We ran PBE+D3(BJ) on Pt4SSe4Te3 (P3m1) (+0.75% biaxial strain in the (0001) plane) and found that its lattice constant a is 3.889 Å, its lattice constant c is 19.25 Å, its density is 9.952 g/cm³, its mean distance to the nearest neighbour is 2.584 Å, its shortest distance from Te to its first shell of neighbours is 2.639 Å and its longest distance from Te to its first shell of neighbours is 2.673 Å.

We ran rev-vdW-DF2 on Sn2Pb2SSe3 (Pm) (at 2 GPa) and found that its lattice constant a is 4.270 Å, its lattice constant b is 4.238 Å, its lattice constant c is 11.54 Å, its density is 7.323 g/cm³ and its mean distance to the nearest neighbour is 2.770 Å.

We ran PBEsol on Hf3ZrO8 (Pmm2) (+0.8% biaxial strain in the (100) plane) and found that its longest distance from O to its first shell of neighbours is 2.078 Å and its strain normal to the (100) plane is -0.621 %.

We ran GW (G₀W₀@PBE) on alpha-cristobalite-like CO2 (-3.6% (001) biaxial strain, out-of-plane dimension fixed) and found that its theoretical smallest direct gap is 9.902 eV.

We ran PET-OMAD-S (machine-learned potential) on S3Si2Te3Zn2 (C2/m, no. 12) (+1.5% shear, axes [001] and [010]) and found that its energy relative to the unstrained cell is 0.304 meV/atom and its shear stress is 0.292 GPa.

When Ba2SrTi3O9 (Pmm2) (-0.5% uniaxial strain along [100]) is calculated with rigid-ion Morse (force field) (remark: doubtful), the energy relative to the unstrained cell is 0.145 meV/atom and the uniaxial stress, positive in tension is -0.723 GPa.

When Cs2OsBr6 (Fm-3m) is calculated with r2SCAN, the largest spin moment on one atom is 1.261 μB.

When the cadmium zinc tungsten oxide CdZnW2O8 (P2, no. 3) is calculated with CHGNet 0.3.0 (machine-learned potential), the lowest optical phonon at the zone centre (negative if imaginary) is 66.05 cm⁻¹.

When α-OPb (P4/nmm, no. 129) (+1.5% isotropic strain within the (001) plane) is calculated with vdW-DF-cx, the electron effective mass is 0.31 electron masses.

In the lab, unstrained GaN (F-43m) shows a highest zone-centre phonon of 552 cm⁻¹. When cubic GaN (+2.4% [001] uniaxial strain) is calculated with PBE (remark: without LO-TO splitting), the highest zone-center phonon is 511 cm⁻¹.

When the lead cadmium sulfide PbCd3S4 (R3m, no. 160) is calculated with PBEsol, the density is 5.187 g/cm³, the mean distance to the nearest neighbour is 2.560 Å, the lattice constant a is 4.158 Å, the lattice constant c is 43.15 Å and the mean distance from the S site to its first shell of neighbours is 2.579 Å.

When GeO2 (P42/mnm) is measured, the shear modulus is 150.9 GPa (rutile, 293 K, Hill average of single-crystal elastic constants, ultrasonic pulse), the Young's modulus is 378 GPa (tetragonal, isotropic average), the C11 is 337.2 GPa (rutile structure, 298 K), the C12 is 188.2 GPa (rutile structure, 298 K) and the C13 is 187.4 GPa (rutile structure, 298 K). We ran PBEsol on rutile GeO2 and found that its shear modulus (Hill average) is 132.1 GPa, its Young's modulus (Hill average) is 332.5 GPa, its elastic constant C11 is 291.0 GPa, its elastic constant C12 is 171.9 GPa and its elastic constant C13 is 167.2 GPa.

We ran revPBE+D3(BJ) on the magnesium zinc oxide MgZnO2 (P-6m2, no. 187) (remark: without LO-TO splitting) and found that its highest zone-center phonon is 522 cm⁻¹.

We ran PBEsol on Al5BSb6 (P3m1) and found that its bulk modulus is 57 GPa.

In experiments on unstrained BaO3Ti (Pm-3m), the volume is 12.86 Å³/atom (diffraction). When cubic BaO3Ti (+2% [111] uniaxial strain) is calculated with PET-MAD-S 1.6 (machine-learned potential), the volume is 13 Å³ per atom.

We ran PBE on the indium aluminum nitride In5AlN6 (Pmm2, no. 25) and found that its lowest optical phonon at the zone centre (negative if imaginary) is 66.34 cm⁻¹.

We ran PET-MAD-S 1.6 (machine-learned potential) on a sheet of WSeTe (-1.2% biaxial strain in its plane) and found that its energy relative to the unstrained cell is 3.035 meV/atom and its mean in-plane stress, positive in tension is -1.187 N/m.

We ran PBE0 on Ga3InS2Se2 (P3m1, no. 156) (-2.25% (0001) biaxial strain, out-of-plane dimension fixed) and found that its theoretical band gap is 2.7 eV.

We ran PBE on GaPb3 intermetallic (P63/mmc, no. 194) (+2% isotropic strain within the (0001) plane) (remark: doubtful) and found that its energy relative to the unstrained cell is 5.079 meV/atom.

We ran PBEsol on the zirconium ruthenium silicide ZrRuSi (P-62m, no. 189) (P = 6 GPa) (remark: doubtful) and found that its density of states within about 0.2 eV of the Fermi level is 0.433 states/eV per atom.

When BaAl4 intermetallic (I4/mmm, no. 139) is calculated with PBE (remark: without LO-TO splitting), the highest zone-center phonon is 329 cm⁻¹.

We ran LDA on Li2PtPdZn4 intermetallic (R-3m, no. 166) (-2% [11-20] uniaxial strain) and found that its density of states within about 0.2 eV of the Fermi level is 0.297 states/eV per atom, its energy relative to the unstrained cell is 0.755 meV/atom and its uniaxial stress, positive in tension is -0.714 GPa.

We ran MACE-MPA-0 (machine-learned potential) on Hf3Nb2C5 (R-3m) and found that its shear modulus (Hill average) is 192.4 GPa, its Young's modulus (Hill average) is 474.1 GPa, its elastic constant C11 is 541.2 GPa, its elastic constant C12 is 159.9 GPa, its elastic constant C13 is 179.4 GPa and its elastic constant C33 is 533.8 GPa.

When CuPt-ordered AsIn2P (-1.5% isotropic strain within the (0001) plane) is calculated with PW91, the energy relative to the unstrained cell is 4.765 meV/atom and the mean in-plane stress, positive in tension is -1.837 GPa.